When monoclinic HfZrSn2S8 (space group C2/m) (-2.4% biaxial strain in the (001) plane) is calculated with r²SCAN, the volume is 22.8 Å³ per atom.
When trigonal HfMn3Zn8 (space group P3m1) is calculated with MACE-MPA-0 (machine-learned potential), the volume is 14.8 Å³ per atom.
When TiPtTe4 (space group P2/m) is calculated with r²SCAN+D3(BJ), the E_form is -0.53 eV/atom.
We ran GFN1-xTB (tight binding) on Nb15V (space group Cmmm) and found that its volume is 18.3 Å³ per atom.
When hexagonal Y3Pt2Ag3 (space group P-62m) is calculated with GGA-PBEsol, the density of states N(E) averaged over approximately EF ± 0.2 eV is 0.675 states/eV per atom.
When cubic CsBaH3 (space group Pm-3m) is calculated with SevenNet-0 (machine-learned potential), the E_form is -0.38 eV/atom.
When rhombohedral Ta5Cr2 (space group R-3m) (+1.5% biaxial strain in the (0001) plane) is calculated with GGA-PBEsol, the density of states N(E) averaged over approximately EF ± 0.2 eV is 1.070 states/eV per atom, the energy difference ΔE with respect to the unstrained lattice is 6.975 meV atom⁻¹ and the mean biaxial stress (tension positive) is 4.756 GPa.
Experiment gives C18H10Cl2O2S2 (P-1) an optical gap of 2.08 eV (295 K, optical spectroscopy). When triclinic C18H10Cl2O2S2 (space group P-1) is calculated with DD-PBE0, the calculated electronic band gap is 2.93 eV.
When PbSn4HgSe6 (space group P2/m) (+3% biaxial strain in the (010) plane) is calculated with MACE-MPA-0 (machine-learned potential), the volume is 28.2 Å³ per atom.
We ran MACE-MPA-0 (machine-learned potential) on Pb3SnSe4 (space group I4/mmm) and found that its volume is 29.6 Å³ per atom.
We ran AM05 on FePd2Ni5 (space group I4/mmm) and found that its density of states N(E) averaged over approximately EF ± 0.2 eV is 0.941 states/eV per atom, its spin polarization near the Fermi level is -59.14 % and its largest single-site spin moment (m_max) is 2.839 Bohr magnetons.
We ran r²SCAN on tetragonal Zr2Pd2InP (space group I-42d) and found that its calculated direct gap Eg,dir is 0.597 eV.
Experiment gives unstrained InGaZnO4 (R-3m) a band gap of 3.5 eV (single crystal). We ran DSH on InGaZnO4 (space group R3m) (-1.5% biaxial strain in the (11-20) plane) and found that its calculated direct gap Eg,dir is 4.194 eV.
As measured, N2 (Pa-3) has an optical gap of 8.5 eV (film, 6 K, VUV absorption). When gamma-nitrogen (N) is calculated with DFT-LDA, the calculated direct gap Eg,dir is 6.485 eV.
We ran SevenNet-0 (machine-learned potential) on tetragonal Ti4FeRh (space group P4/mmm) and found that its G_VRH is 33.11 GPa, its E_VRH is 93.00 GPa, its single-crystal elastic constant C11 is 214.6 GPa, its single-crystal elastic constant C12 is 144.2 GPa, its single-crystal elastic constant C13 is 141.5 GPa and its single-crystal elastic constant C33 is 184.3 GPa.
We ran r²SCAN on GeSi7C2 (space group Cm) (on the lattice of SnSi7C2) (remark: doubtful: the gap is so narrow that the bands may be crossed or inverted) and found that its calculated direct gap Eg,dir is 0.435 eV.
When monoclinic AlBPSb (space group Pm) (-3% biaxial strain in the (001) plane, other dimensions held) is calculated with r²SCAN, the average nearest-neighbour interatomic distance is 2.135 angstrom, the shortest bond length from B to its first coordination sphere is 1.938 angstrom and the longest B–neighbour distance in the first coordination sphere is 2.271 angstrom.
We ran BEEF-vdW on monoclinic W2VS3Se3 (space group Cm) and found that its density of states N(E) averaged over approximately EF ± 0.2 eV is 0.414 states/eV per atom.
We ran r²SCAN on Cd2LaRh (space group Cmcm) (+3% uniaxial strain along [010], other dimensions held) and found that its average nearest-neighbour interatomic distance is 2.722 angstrom, its shortest bond length from Rh to its first coordination sphere is 2.599 angstrom and its longest Rh–neighbour distance in the first coordination sphere is 3.253 angstrom.
When monoclinic InB3N2As2 (space group Cm) (at 3 GPa) is calculated with r²SCAN, the ρ_calc is 5.217 g/cm3, the average nearest-neighbour interatomic distance is 1.717 angstrom and the mean distance between the B site and its first-shell neighbors is 1.599 angstrom.
We ran MACE-MPA-0 (machine-learned potential) on rhombohedral Lu2SiSe (space group R-3m) and found that its compression modulus is 72 GPa.
When hexagonal Ta4SnC2S (space group P-6m2) is calculated with GGA-PBEsol, the volume is 14.4 Å³ per atom.
When triclinic AsF4 (space group P1) is calculated with mTASK, the calculated electronic band gap is 6.71 eV.
We ran DFT-LDA on tetragonal PtPd2Cu (space group P4/mmm) and found that its density of states N(E) averaged over approximately EF ± 0.2 eV is 0.912 states/eV per atom, its ⟨vF⟩ is 4.086 10⁵ m/s, its G_VRH is 70.84 GPa, its E_VRH is 193.3 GPa, its single-crystal elastic constant C11 is 293.2 GPa and its single-crystal elastic constant C12 is 197.4 GPa.
When rhombohedral MgZn6Se5Te2 (space group R3m) is calculated with PET-OMAD-S (machine-learned potential), the E_form is -0.62 eV/atom.
When monoclinic Pb2Te3 (space group C2/c) is calculated with GGA-PBEsol, the calculated direct gap Eg,dir is 0.475 eV.
When paramontroseite VO2 (space group Pnma) (+2% uniaxial strain along [001]) is calculated with PBEsol+SOC, the density of states N(E) averaged over approximately EF ± 0.4 eV is 0.525 states/eV per atom, the largest single-site spin moment (m_max) is 1.022 Bohr magnetons and the magnitude of the largest atomic orbital magnetic moment is 0.025 Bohr magnetons.
When TaTiMoPd (space group P4mm) is calculated with mBEEF, the E_form is -0.37 eV/atom.
When orthorhombic Sc2TiN3 (space group Cmmm) is calculated with TM (remark: doubtful: it includes the strain energy of another functional's geometry), the total-energy difference E − E(ordered I4/mmm) is 4.915 meV atom⁻¹.
We ran PET-OMat-S (machine-learned potential) on monoclinic Hf2FeSi2 (space group C2/m) and found that its volume is 15.6 Å³ per atom.
When tetragonal ScMnGe (space group P4/nmm) is calculated with r²SCAN+rVV10, the density of states N(E) averaged over approximately EF ± 0.2 eV is 0.490 states/eV per atom, the spin polarization near the Fermi level is -51.81 % and the largest single-site spin moment (m_max) is 3.888 Bohr magnetons.
When orthorhombic Ti5Sn (space group Cmmm) is calculated with MACE-MPA-0 (machine-learned potential), the G_VRH is 33.93 GPa, the E_VRH is 92.07 GPa, the Poisson's ratio (Hill) is 0.357, the longitudinal wave velocity of the polycrystalline aggregate is 5.232 km s⁻¹, the polycrystalline transverse sound velocity is 2.469 km s⁻¹ and the Debye temperature (elastic) is 316.8 K.